Compound  Space group  System  experimental value  Functional  Remark  Result
C4Hf2NbTi(010) slab  C2/m  4.8 Å thick  -  PBEsol  -  density of states within about 0.2 eV of the Fermi energy 0.477 states/eV per atom
B2CdH8  P4_2nm  -  -  PBEsol  -  E_form -0.01 eV/atom
Al4Li5  C2/m  substitutional zinc on the aluminum site (next to 3 Al and 11 Li), substituted fraction x = 1/32  -  PET-MAD-S 1.6 (machine-learned potential)  -  substitution energy E_sub -0.18 eV
Be2GaTi3  P-3m1  neutral antisite beryllium on the titanium sublattice (next to 6 Be, 2 Ga and 6 Ti), 36-atom supercell, elemental reference states  -  r²SCAN  -  formation energy 0.50 eV
ZnSiO3  R3c  -  ZnSiO3 (C2/c): volume = 11.05 Å³/atom (diffraction)  SevenNet-l3i5 (machine-learned potential)  -  cell volume per atom 8.7 Å³/atom
ordered Sn0.5Ge0.5(11-20) slab  R-3m  film thickness: 6.6 Å, termination: H  -  PBE  -  nucleus-to-nucleus film thickness excluding hydrogen atoms 4.598 Å; minimum pair distance r_min (H atoms omitted) 2.504 Å
SnGeC2  -  neutral C vacancy (next to 2 Ge and 1 Sn) in a sheet, 32-atom cell  -  PBE  -  electron affinity χ 3.91 eV
ordered Sn0.125Si0.875C  F-43m  -  -  MACE-MPA-0 (machine-learned potential)  -  E_form -0.09 eV/atom
ordered Hf0.5Zr0.5SSe  C2/m  isolated sheet, number of layers: 2  -  PBE+D3(BJ)  -  valence band maximum below the vacuum level 5.69 eV
AlCoRu(100) slab  I4mm  5.7 Å thick  -  PBEsol  doubtful  magnetic moment per atom 0.36 Bohr magnetons per atom
BrGe2P  Pmn2_1  isolated sheet, number of layers: 2  -  PBE  -  electron affinity χ 4.16 eV
ordered Ga0.4Al0.6Sb  Cm  substitutional tin on the antimony site (site 1 of 5), substituted fraction x = 1/15  -  r²SCAN  -  lattice constant a 7.559 Å; unit cell dimension b 4.368 Å; lattice parameter c 17.92 Å; average distance from the impurity site to the 4 nearest atoms 2.635 Å; ΔV_atom/V_atom 0.002 %